First-principles data

At the DFT (LDA) level, a Zn-for-Cu substitution in Al10Cu2Pt3 in I4/mmm (site fraction 1/4) shows a density of states within about 0.4 eV of the Fermi level of 0.359 states/eV per atom. According to DD-r2SCANH, a Sb-for-S substitution (site 1 of 2) in ordered ZnS0.5Te0.5 in R3m (site fraction 1/8) has a calculated gap between filled and empty levels of 0.000 eV. At the optB88-vdW level, a S-for-Se substitution (site 1 of 4) in 4Ha-Se2Ta (site fraction 1/24) (remark: doubtful: it includes the strain energy of another functional's geometry) shows a substitution energy of -0.73 eV. At the DFT (r2SCAN) level, a (110) slab of RhRuTi2 in Fm-3m (6.5 Å thick film) (remark: doubtful) shows a density of states within about 0.2 eV of the Fermi level of 0.676 states/eV per atom. At the M08-HX level, a neutral vacancy on the O sublattice (next to 1 Al, 1 Cu and 2 Ga) in AlCu2GaO4 in Pmma (calculated in a cell of 32 atoms) shows a calculated widest gap near the Fermi level of 5.376 eV and a calculated gap between filled and empty levels of 5.376 eV. When undoped CuAl0.5Ga0.5O2 (alloy, R-3m) is measured, the band gap is 2.84 eV (optical absorption). At the DFT-PBEsol level, a (11-20) slab of Ni3Sn2Zr2 in R3m (6.5 Å thick film) shows a work function of 4.18 eV. At the DFT (r2SCAN) level, a (001) slab of NbTi in P4/nmm (6.4 Å thick film) shows a mean distance to the nearest neighbour of 2.772 Å, a distance between the film's outermost nuclei of 4.634 Å and a shortest distance between two atoms of 2.772 Å. According to SOGGA, a Cu-for-Ni substitution (site 3 of 7) in Ni7Pt3 in Pmm2 (site fraction 1/28) has a density of states within about 0.4 eV of the Fermi level of 1.497 states/eV per atom, a spin polarisation near the Fermi level of -47.05 %, a net spin moment of the cell of 19.88 μB and a largest spin moment on one atom of 0.685 μB. According to DFT (r2SCAN), a neutral vacancy on the Ti sublattice (site 2 of 2) in MgO5TiZr in Cm (48-atom host supercell, chemical potentials taken from the elemental phases) has a formation energy of 13.09 eV. At the DFT-PBEsol level, a neutral vacancy on the Rb sublattice (12-fold site) in Be2F8NaRb3 in P-3m1 (calculated in a cell of 28 atoms) shows a net spin moment of the cell of 1 μB and a largest spin moment on one atom of 0.175 μB. At the HISS level, a (001) slab of monoclinic GeO2 (7.0 Å thick film) shows a calculated band gap of 5.16 eV. As measured, bulk GeO2 (rutile, P42/mnm) has a band gap of 4.6 eV (single crystal, spectroscopic ellipsometry). According to DD-r2SCANH, MoSTe in Pnma has a calculated widest gap near the Fermi level of 1.234 eV and a calculated gap between filled and empty levels of 1.234 eV. According to DFT-PBEsol, Sb substituting for Pt (site 1 of 2) in Pt3Al in I4/mcm (1 in 24) has a substitution energy of 0.38 eV. According to MACE-MPA-0 (machine-learned potential), TiGaO3 in R3c has a volume of 10.6 Å³ per atom. At the HSEsol+SOC level, a (110) slab of BaCu4P2 in C2/m (11.4 Å thick film) (remark: doubtful: it includes the strain energy of another functional's geometry) shows a surface energy of 0.91 J/m². At the rVV10 level, a Se-for-Te substitution (3-fold site) in hexagonal Sb2Te in P-3m1 (16.7% Se-doped) (remark: doubtful) shows a density of states within about 0.4 eV of the Fermi level of 0.175 states/eV per atom. According to hybrid DFT (HSE06), Cu4La3Pt2 in C2/m has a density of states within about 0.2 eV of the Fermi level of 0.465 states/eV per atom. According to vdW-DF3-opt2, a (110) slab of AgPdSc2 in Fm-3m (9.4 Å thick film) has a work function of 3.75 eV. According to MACE-MPA-0 (machine-learned potential), LaYCu2O4 in P-3m1 (remark: without LO-TO splitting) has a highest zone-center phonon frequency of 708 cm⁻¹. At the N12 level, Al4Co3 in C2/m shows a density of states within about 0.4 eV of the Fermi level of 0.695 states/eV per atom. At the DFT-PBEsol level, a Ni-for-Fe substitution in FeLiO8W2 in C2/c (site fraction 1/4) (remark: not the ground state; doubtful: two programs disagree under PBEsol) shows a substitution energy of 1.62 eV. According to DFT-PBEsol, AsBGeSi in P-4 has a density of states within about 0.4 eV of the Fermi level of 0.060 states/eV per atom. According to DFT (LDA), MnCoFe6Pd2Ni2 in Pm (remark: doubtful: it includes the strain energy of another functional's geometry) has a formation energy of 0.08 eV per atom. At the r2SCAN+rVV10 level, a neutral Pt-on-Ni antisite (site 1 of 4) in CoFe6Ni4Pt in Cm (36-atom host supercell, chemical potentials taken from the elemental phases) (remark: doubtful: it includes the strain energy of another functional's geometry) shows a formation energy of -0.52 eV. According to SevenNet-l3i5 (machine-learned potential), a (10-10) slab of AlCoU in P-62m (11.2 Å thick film) has a surface energy of 1.52 J/m². At the MN12-L level, a Hf-for-Zr substitution in Al2CuIr2NiZr2 in P-4m2 (25% Hf-doped) shows a density of states within about 0.4 eV of the Fermi level of 0.603 states/eV per atom. According to DFT (LDA), ordered TiCl1.5I1.5 in Amm2 has a density of states within about 0.4 eV of the Fermi level of 0.967 states/eV per atom and a largest spin moment on one atom of 0.000 μB. At the DFT-PBEsol level, KLuO2 in P6_3/mmc shows a bulk modulus of 93 GPa. At the DFT-PBEsol level, As5Cu8La4P in C2 shows a density of states within about 0.4 eV of the Fermi level of 0.476 states/eV per atom and an energy of mixing from La2Cu4P3 and La2Cu4As3 in the I-4m2 structure of 6.587 meV/atom. According to DFT (r2SCAN), a Li-for-Mg substitution in Mg2Pd3Sn3 in P6_3/mcm (site fraction 1/8) has a density of states within about 0.4 eV of the Fermi level of 0.325 states/eV per atom. According to PET-OMat-S (machine-learned potential), a Bi-for-Sb substitution in CeSb in Fm-3m (site fraction 1/16) has a substitution energy of 0.51 eV. At the DFT-PBEsol level, a (100) film of CaCuP2 (about 10 Å thick (on the ordered crystal's own axes), with Sr for the outermost Ca) (remark: doubtful) shows a density of states within about 0.2 eV of the Fermi level of 0.359 states/eV per atom.